Within HSE06, BaCa3S4 (barium calcium sulfide) in #123 is found to have a calculated Eg^dir of 3.173 eV.
Within revM11, AsSeCl in #156 ((0001) in-plane biaxial strain of +1.5%) is found to have a calculated Eg^dir of 5.906 eV.
LaTlS2 (lanthanum thallium sulfide) in #160 was studied in SCAN0, where its calculated Eg^dir equals 4.251 eV.
BaCO3 in R32 (on the lattice of SrCO3) was studied in PBEsol, where its calculated Eg^dir equals 4.708 eV.
KInO2 (potassium indium oxide) in #194 ((11-20) in-plane biaxial strain of +1%) was studied in AM05, where its calculated Eg^dir equals 2.256 eV.
Within evGW@r²SCAN, Sc3InN4 (scandium indium nitride) in #139 (4.5 GPa) is found to have a calculated Eg^dir of 2.041 eV.
Cs2SrS2O8 in R-3m was studied in HSE06, where its calculated Eg^dir equals 7.595 eV.
Within HSE06, MgCd2HgSSe3 in Pm is found to have a calculated Eg^dir of 1.435 eV.
Within HSE06, CsNS3 in R3m (remark: doubtful: the cell may not be fully relaxed) is found to have a calculated Eg^dir of 0.857 eV and a C44 of -1.33 GPa.
Within HSE06, In3GaP3As in #6 (6 GPa) is found to have a calculated Eg^dir of 1.631 eV.
Within HSE06+D3(BJ), Sr2H4SeS3 in Cm (-3% uniaxial strain along [001]) is found to have a calculated Eg^dir of 4.402 eV, a strain energy of 1.164 meV/atom and a uniaxial stress (tension positive) of -0.523 GPa.
Within DD-r²SCANH, IGZO in #160 is found to have a calculated Eg^dir of 3.717 eV. Measurements on InGaZnO4 (R-3m) find a band gap of 3.27 eV (powder, optical gap).
Within DD-PBE0, TlCdPCl6 in P312 is found to have a calculated Eg^dir of 4.365 eV.
Within PBEsol, tellurium trioxide in #167 is found to have a calculated Eg^dir of 1.403 eV.
Within HSEsol, strontium peroxide in #63 (uniaxially strained by +1.5% along [001]) is found to have a calculated Eg^dir of 4.748 eV.
Within HSE06, MgLa2SiO6 in #148 is found to have a calculated Eg^dir of 5.642 eV.
intermetallic BaBi in #187 was studied in HSE06 (remark: doubtful: the gap is so narrow that the bands may be crossed or inverted), where its calculated Eg^dir equals 0.819 eV.
LaSeO3F in #11 was studied in r²SCAN+D4, where its calculated Eg^dir equals 4.665 eV.
CuBiZrS4 (copper bismuth zirconium sulfide) in #74 (0.5 GPa) was studied in r2SCAN, where its calculated Eg^dir equals 0.594 eV.
Within HSE06, SnGe3Si8 in #156 is found to have a calculated Eg^dir of 0.985 eV.
Within DD-RSH-CAM, SrBi2ZrO6 in R-3 (on the lattice of CaBi2ZrO6) is found to have a calculated Eg^dir of 4.389 eV.
LaSe2 in Immm (+2.25% biaxial strain in the (010) plane, other dimensions held) was studied in r²SCAN0+SOC, where its calculated Eg^dir equals 3.012 eV, its strain energy equals 9.652 meV/atom and its mean in-plane stress σ∥ (positive = tensile) equals 2.205 GPa.
Within r2SCAN, CsRbOsO2F4 in #8 ((001) in-plane biaxial strain of -1.5%) is found to have a calculated Eg^dir of 1.641 eV.
Within GW (G0W0@r²SCAN), GaAl4N5 (gallium aluminum nitride) in #71 (6 GPa) is found to have a calculated Eg^dir of 5.426 eV.